DFT results

Sn$_{2}$O$_{3}$ (space group P2$_{1}$/c, no. 14), -1.5% equibiaxial strain in (001) by r2SCAN → atomic volume 14 A^3/atom
GeSi$_{3}$ (space group P$\bar{3}$m1, no. 164) by GFN1-xTB (tight binding) → atomic volume 23 A^3/atom
Sc$_{2}$AlIn$_{3}$Se$_{6}$ (space group Cm, no. 8) by BEEF-vdW (remark: doubtful: the cells may differ in a second way, such as a distortion that only some of them made, so their differences needn't come from the stated change) → atomic volume 26 A^3/atom
Ba2CuZn (space group R3m), at 3 GPa by SevenNet-l3i5 (machine-learned potential) → atomic volume 31 A^3/atom
Ti$_{4}$IrRh$_{3}$Sb$_{4}$ (space group P$\bar{4}$3m, no. 215) by PBEsol → atomic volume 19 A^3/atom
InGaNAs (space group R3m), -2% biaxial strain in the (0001) plane by MACE-MPA-0 (machine-learned potential) → atomic volume 19 A^3/atom
AgZnPO$_{4}$ (space group I$\bar{4}$, no. 82), -1.6% equibiaxial strain in (001) by SevenNet-0 (machine-learned potential) → atomic volume 15 A^3/atom; vs experimental value: unstrained AgZnPO4 (P21/c): volume = 14.08 Å³/atom (296 K, diffraction)
ScBiO$_{3}$ (space group Cc, no. 9) by PBE0 → atomic volume 14 A^3/atom; vs experimental value: ScBiO3 (C2): volume = 13.73 Å³/atom (diffraction)
MgAl2Si2 (space group P-3m1) by r2SCAN → atomic volume 19 A^3/atom
Mg4SiGeO8 (space group P3m1) by PBEsol → atomic volume 11 A^3/atom
RbCu$_{3}$SSe (space group P3m1, no. 156) by mBEEF → atomic volume 27 A^3/atom
Co$_{4}$Ni (space group Immm, no. 71) by PBEsol → atomic volume 10 A^3/atom
CaYCo$_{2}$Ge$_{2}$ (space group C2/m, no. 12) by N12 → atomic volume 18 A^3/atom
Zr3Ir2CuAl3 (space group P-62m) by PBEsol → atomic volume 17 A^3/atom
LaYMo$_{2}$N$_{6}$ (space group Pm, no. 6), +2.4% axial strain in the [001] direction by r2SCAN → atomic volume 16 A^3/atom
ScCu4In (space group F-43m), +2.4% uniaxial strain along [001] by r2SCAN+rVV10 → atomic volume 14 A^3/atom
CsNbO$_{3}$ (space group P4mm, no. 99) by OFR2 → atomic volume 18 A^3/atom; vs experimental value: CsNbO3 (P21/c): volume = 18.67 Å³/atom (diffraction)
CuHg$_{2}$GaTe$_{4}$ (space group I$\bar{4}$2m, no. 121) by r2SCAN → atomic volume 31 A^3/atom
CaCo$_{2}$Si$_{2}$ (space group I4/mmm, no. 139), +3% axial strain in the [110] direction by BEEF-vdW → atomic volume 15 A^3/atom
Ag$_{3}$Au$_{5}$ (space group Amm2, no. 38) by r2SCAN+rVV10+SOC → atomic volume 17 A^3/atom
HgSc4As4S (space group R3m) by r2SCAN → atomic volume 28 A^3/atom
CrVO4-type InVO$_{4}$, -1.6% axial strain in the [100] direction by LDA → atomic volume 13 A^3/atom; vs experimental value: unstrained InVO4 (Cmcm): volume = 13.53 Å³/atom (diffraction)
Ba$_{2}$AuSi (space group R3m, no. 160) by HSE06 → atomic volume 40 A^3/atom
Sr$_{3}$CaCl$_{4}$Br$_{4}$ (space group Cm, no. 8) by PBEsol → atomic volume 31 A^3/atom